Computed values

* CuK$_5$Sb$_2$ (space group R$\bar{3}$m), (0001)-plane biaxial strain: -2.4%: GGA-PBEsol (remark: doubtful) mean electronic dielectric constant ε$_∞$ 6.627, orientationally averaged refractive index in the long-wavelength limit 2.574
* Hf$_3$O$_8$Zr (space group P$\bar{4}$m2), under biaxial strain of +1.6% in the (100) plane, other dimensions fixed: BLYP calculated VBM–CBM gap 4.34 eV
* Br$_5$CsIPdRb (space group Imm2), [010], [100] shear strain component = +3%: HSE06@PBE calculated minimum vertical band gap 1.133 eV
* CoSe (space group P6$_3$/mmc): AM05 D(E) averaged from about 0.2 eV below to about 0.2 eV above E$_F$ 0.950 states/eV per atom, ⟨v$_F$⟩ 3.172 10⁵ m/s
* GeN$_8$Si$_3$Sn$_2$ (space group Pm): SevenNet-l3i5 (machine-learned potential) lowest zone-centre optic mode frequency (negative when imaginary) 79.61 cm⁻¹
* Hf3NbO8 (space group P2/m): MACE-MPA-0 (machine-learned potential) (remark: without LO-TO splitting) highest-frequency Γ mode without LO–TO splitting 721 cm⁻¹
* YSc4N5 (space group C2/m), +2% biaxial strain in the (001) plane, other dimensions held: PET-OMat-S (machine-learned potential) E$_{strained}$ − E$_{unstrained}$ 12.92 meV atom⁻¹, average in-plane stress (tensile positive) 8.116 GPa
* Al$_3$Sc$_2$Zr$_2$ (space group P6/mmm): PET-MAD-S 1.6 (machine-learned potential) ΔH$_f$ -0.43 eV atom⁻¹
* MoO$_4$W (space group Pc): GGA-PBE crystallographic density D$_x$ 9.222 g cm⁻³, average nearest-neighbor distance ⟨d$_{NN}$⟩ 2.042 Å, lattice parameter a 4.893 Å, length of lattice vector b 4.655 Å, lattice constant c 5.623 Å, interaxial angle β in the conventional cell 104.8 degrees
* Na$_3$Nb$_2$O$_9$Ta (space group Cmmm): GGA-PBEsol (remark: doubtful) directional harmonic mean hole mass ⟨1/m$_h$*⟩⁻¹ 1.600 m_0
* Al$_2$LaO$_6$Ti (space group P4/mmm): SevenNet-0 (machine-learned potential) lowest zone-centre optic mode frequency (negative when imaginary) -332.6 cm⁻¹
* Al$_3$As$_4$Ga (space group P$\bar{4}$3m): PBEsol+D3(BJ) CBM effective mass 0.14 m_0
* kesterite Cu$_2$GeSe$_4$Zn, (100)-plane biaxial strain: -1.5%: DFT-LDA lattice constant c 10.78 Å, crystallographic density D$_x$ 5.899 g cm⁻³, average nearest-neighbor distance ⟨d$_{NN}$⟩ 2.350 Å, minimum distance from Ge to its nearest neighbors 2.394 Å, longest Ge–neighbour distance in the first coordination sphere 2.394 Å, lattice strain Δd/d$_0$ of the (100) planes 1.844 % [experimental value: unstrained Cu2GeSe4Zn (kesterite, I-4): a = 5.603, c = 11.045 Å; unstrained Cu2GeSe4Zn (stannite, I-42m): density 5.52 g/cm³ (X-ray)]
* CaClF (space group P6$_3$/mmc): r2SCAN meta-GGA (remark: without LO-TO splitting) highest-frequency Γ mode without LO–TO splitting 350 cm⁻¹
* GeO$_4$Sn$_3$ (space group Cm): DFT-LDA (remark: doubtful: it includes the strain energy of another functional's geometry) ΔH$_f$ -1.46 eV atom⁻¹
* GeO$_8$Si$_3$ (space group P3), (0001)-plane biaxial strain: -1.5%: r2SCAN meta-GGA calculated VBM–CBM gap 5.48 eV
* SSeW (space group P$\bar{3}$m1), +2.4% [1$\bar{1}$00] uniaxial strain, lateral dimensions fixed: WC calculated VBM–CBM gap 0.66 eV [experimental value: SSeW (P3m1): optical gap 1.9 eV (film, 1 layer, 0 K, photoluminescence)]
* KLaO2 (space group R-3m), +2.4% biaxial strain in the (10-10) plane: DFT-LDA lattice strain Δd/d$_0$ of the (10$\bar{1}$0) planes -1.389 %
* layered LiTiS2 (space group P-3m1): DFT-LDA D(E) averaged from about 0.2 eV below to about 0.2 eV above E$_F$ 0.470 states/eV per atom, ⟨v$_F$⟩ 4.032 10⁵ m/s
* BrCsHTl (space group P4mm): GGA-PBEsol calculated minimum vertical band gap 1.699 eV
* AlN, (0001)-plane biaxial strain: -1.5%: revPBE+D3(BJ) volume 10.1 Å³/atom [experimental value: unstrained AlN (P63mc): volume 10.43 Å³/atom (diffraction)]
* zinc-blende HgSe (space group F-43m), +1.5% biaxial strain in the (001) plane: DFT-LDA volume 28.0 Å³/atom [experimental value: unstrained HgSe (F-43m): volume 28.07 Å³/atom (diffraction)]
* AlGaNP (space group P3m1): PET-OMAD-S (machine-learned potential) volume 15.4 Å³/atom
* LiO$_4$PtV (space group Imma): PBE+U ΔH$_f$ -1.91 eV atom⁻¹